Sr2OI2 in Ibam, no. 72 was studied in diffusion Monte Carlo on cohesion (with LDA's fixed nodes, against r2SCAN), where its change in cohesive energy on going from DFT to diffusion QMC equals -0.01 eV per atom.
Sb3Te2Se in P-3m1, no. 164 was studied in rev-vdW-DF2, where its ρ equals 6.24 g cm⁻³, its decomposition energy (negative if stable) equals 3 meV/atom and its electronic DOS g(EF) equals 0.02 per eV per atom.
Within r2SCAN+U, Ruddlesden–Popper V2Sr3O7 is found to have a computed Eg^dir of 0.64 eV.
Within a learned potential, at 300 K with vibrations, on a structure that the potential relaxed and DFT didn't, ScAlCO in R-3m is found to have a V(300 K) from an ML potential including phonons of 11.62 Å³/atom. In the lab, ScAlCO (R-3m) shows a volume of 11.55 Å³/atom (293 K, diffraction).